Computed values

Crystal; Space group; System; Theory; Remark; Volume [Å³ per atom]; measured
Ag2HfWO6; R3, #146; -; hybrid DFT (HSE06); -; 13.9; -
CsHgScCl6; P312; -; DFT-PBEsol; -; 33.1; -
Fe6C3N2; R-3m, #166; external pressure of 6 GPa; CHGNet 0.3.0 (machine-learned potential); -; 9.0; -
Fe6Pd5Ni; Immm, #71; -; EAM (force field); -; 13.1; -
YS2; P42/mnm, #136; -; DFT-PBEsol; -; 26.5; -
ZrTi2PdNi3P4; Pm, #6; -; DFT (r2SCAN); -; 14.2; -
Bi2AsTe; R-3m, #166; -; hybrid DFT (HSE06); -; 29.6; -
Zr2NbRh2; Immm; -; BEEF-vdW; -; 19.2; -
theta-TaN; -; biaxial ε∥ = -1.2%, (10-10) plane; HSE03; -; 10.5; unstrained TaN (P-6m2): volume 10.78 Å³/atom (diffraction)
SrPbHfNbO6; P4/nmm; -; DFT (r2SCAN); -; 13.6; -
SrAl2HfO6; R32; -; SevenNet-l3i5 (machine-learned potential); -; 10.4; -
In4GaAlAs6; Cm, #8; -; PET-MAD-S 1.6+D3(BJ) (machine-learned potential); -; 26.1; -
calcite-type ZnCO3; -; -; PET-MAD-S 1.6 (machine-learned potential); -; 9.3; volume 9.39 Å³/atom (diffraction)
ZrTa3Pt2Ge4; Cm, #8; -0.5% uniaxial strain parallel to [001]; hybrid DFT (HSE06); -; 16.7; -
InGaSbAs; Pmm2, #25; -; DFT (r2SCAN); -; 28.7; -
Ca4As2BrI; R-3m; -; r²SCAN+rVV10; -; 29.3; -
In4NAs3; P3m1; +3% uniaxial strain along [0001]; hybrid DFT (HSE06); -; 25.3; -
C2H6Hg; P21/c, #14; -; rVV10; -; 10.6; -
Zr2Ti2S7Se; Cm, #8; external pressure of 4 GPa; MACE-MPA-0 (machine-learned potential); -; 20.7; -
MgNb5O12; C2, #5; -; DFT (r2SCAN); -; 15.8; -
BeZn3Cd6S2Te8; P1, #1; -; hybrid DFT (HSE06); -; 29.6; -
C4H12Si; Pnma, #62; -; SevenNet-l3i5+D3(BJ) (machine-learned potential); -; 9.0; -
Fr5BrClI3; P1, #1; Cm-type order, 37% pairs of dissimilar atoms; DFT (r2SCAN); -; 56.3; -
ZrB12; Fm-3m, #225; -; MACE-MPA-0 (machine-learned potential); -; 7.8; volume 7.81 Å³/atom (140 K, diffraction)
C10H6N4O4; Fmmm, #69; -; vdW-DF3-opt1; -; 9.2; volume 9.86 Å³/atom (293 K, diffraction)
C5H8N4O4; Cc, #9; external pressure of 4 GPa; SevenNet-0+D3(BJ) (machine-learned potential); doubtful: it relaxed to a cell whose proportions differ from the given one's by over 8%; 8.0; C5H8N4O4 (Cc) at ambient pressure: volume 9.56 Å³/atom (293 K, diffraction)
CrMn3; Pm-3m, #221; -; MEAM (force field); -; 12.4; -
AcAgSeO6; P312, #149; -; DFT (r2SCAN); -; 14.1; -
rock-salt HgTe; Fm-3m, #225; external pressure of 2 GPa; DFT (r2SCAN); -; 27.4; HgTe (F-43m) at ambient pressure: volume 33.50 Å³/atom (diffraction)
Ru3Ni; P63/mmc, #194; external pressure of 8 GPa; MACE-MPA-0 (machine-learned potential); -; 12.8; -
ZrNb6C2N5; Imm2, #44; -; hybrid DFT (HSE06); -; 10.9; -
Sr2Lu2O5; P4/mmm, #123; -; hybrid DFT (HSE06); -; 16.1; -